DFT results

| Crystal | Space group | Case | Theory | Remark | Result | observed |
|---|---|---|---|---|---|---|
| Ca₂CdSbBi | Cmc2₁ | - | MACE-MPA-0 (machine-learned potential) | - | bulk modulus K 35 GPa | - |
| tantalum disulfide | Pa-3 | - | r²SCAN+rVV10 | doubtful: it includes the strain energy of another functional's geometry | relative energy E_rel (reference: R-3m structure) 403.3 meV/atom | - |
| CrB-type scandium monosilicide | Cmcm | +2% (100) biaxial strain | rSCAN | - | calculated band-gap energy 0.00 eV | unstrained ScSi (Cmcm): band gap 0 eV (metallic, no gap) |
| copper aluminum disulfide | Fdd2 | - | GGA-PBEsol | - | V/N 18.1 A^3/atom | CuAlS2 (I-42d): volume 18.38 Å³/atom (diffraction) |